Compound  Space group  System  Method  Remark  Average volume per atom [Å³/atom]  experimental value
TiAl2  Cmmm  +1.5% biaxial strain in the (001) plane  DFT (PBE)  -  16.3  unstrained TiAl2 (Cmmm): volume 16.09 Å³/atom (diffraction)
ordered Ta0.6Nb0.4P  Cm, no. 8  -  MACE-MPA-0 (machine-learned potential)  -  15.5  -
YNiO3  Pnma  -  PBE+U  -  10.9  -
Ba2CaFeO4  Pmmm  -  SevenNet-0 (machine-learned potential)  -  17.9  -
cubic nickel oxide  -  -3% (110) biaxial strain  rigid-ion Morse (force field)  -  8.8  unstrained NiO (Fm-3m): volume 9.11 Å³/atom (diffraction)
Ge2 Sb1 Te5 Y1  P3m1, no. 156  -  rVV10  -  31.7  -
Al4 As1 N3  P-43m, no. 215  -  PET-OMat-S (machine-learned potential)  -  13.3  -
Al1 Co1 Ti2  P4/mmm, no. 123  -  EAM (force field)  doubtful: it relaxed to a cell whose proportions differ from the given one's by over 8%  15.7  -
C2 Nb1 Si1  R3m, no. 160  -  DFT (PBE)  -  12.4  -
B1 Ga1 Sb2  P-4m2, no. 115  -  r2SCAN meta-GGA  -  23.1  -
Se4 Te1 Ti1  Cmmm, no. 65  at 1.5 GPa  PET-OMat-S (machine-learned potential)  -  26.2  -
nevskite (BiSe)  P-3m1  -1% biaxial strain in the (0001) plane  r2SCAN+D3(BJ)  -  29.8  unstrained BiSe (Fm-3m): volume 26.87 Å³/atom (diffraction)
Ge1 Ir1  Pnma, no. 62  -1% (001) biaxial strain  TPSS  -  15.5  unstrained Ge1 Ir1 (Pnma): volume 15.37 Å³/atom (diffraction)
Ca3 I8 Sn1  P3m1, no. 156  -  rev-vdW-DF2  -  40.3  -
Ga2 In1 O6 Sc1  R3, no. 146  -  MACE-MPA-0 (machine-learned potential)  -  11.2  -
Hf1 O6 Sr2 Ti1  P4/mmm, no. 123  -  SevenNet-l3i5+D3(BJ) (machine-learned potential)  -  13.0  -
ordered MgSe0.75S0.25  Pm-3m, no. 221  -  MACE-MPA-0 (machine-learned potential)  -  20.1  -
ordered Ge0.625Si0.375  Pmm2, no. 25  uniaxial [100] strain of -1.5%  GFN1-xTB (tight binding)  -  23.3  -
ordered Sn0.5Si0.5O2  R-3m, no. 166  at 8 GPa  rigid-ion Morse (force field)  -  21.0  -
CuAu-ordered Ga0.5Al0.5N  -  -  PET-OMat-S (machine-learned potential)  -  11.2  -
Al1 Au2 Sn1  P-6m2, no. 187  uniaxial [0001] strain of -1.5%  SCAN  -  20.0  -
Co1 Ru1  Cm, no. 8  -  DFT (PBEsol)  -  11.8  -
L12 NiPt3  Pm-3m  -  SevenNet-0 (machine-learned potential)  -  14.6  -
HfTi4V2N7  R3m  -2.25% biaxial strain in the (0001) plane  PET-OMat-S (machine-learned potential)  -  9.4  -
Sn2SiGe3  Cm  +0.5% uniaxial strain along [010]  GFN1-xTB (tight binding)  -  26.3  -
Ba1 O6 Pb1 Sr1 Ti1  Pmm2, no. 25  +1.6% (001) biaxial strain  r2SCAN meta-GGA  -  14.3  -
Ni2 Si2 Y1  I4/mmm, no. 139  -  PET-OMAD-S (machine-learned potential)  -  14.6  volume 14.97 Å³/atom (diffraction)
Mo1 N2 Ti1  P-6m2, no. 187  -1.5% (0001) biaxial strain  PET-MAD-S 1.6 (machine-learned potential)  -  9.7  -
TiMo2  I4/mmm  -  EAM (force field)  -  16.1  -
zinc-blende CuCl  F-43m  -  GFN1-xTB (tight binding)  -  20.9  volume 19.90 Å³/atom (diffraction)
As1 Co1 Li1  P4/nmm, no. 129  -  SevenNet-l3i5 (machine-learned potential)  -  14.4  -
Ca1 Hf1 La2 Zn4  R-3m, no. 166  uniaxial [0001] strain of -1%  DFT (PBE)  -  23.4  -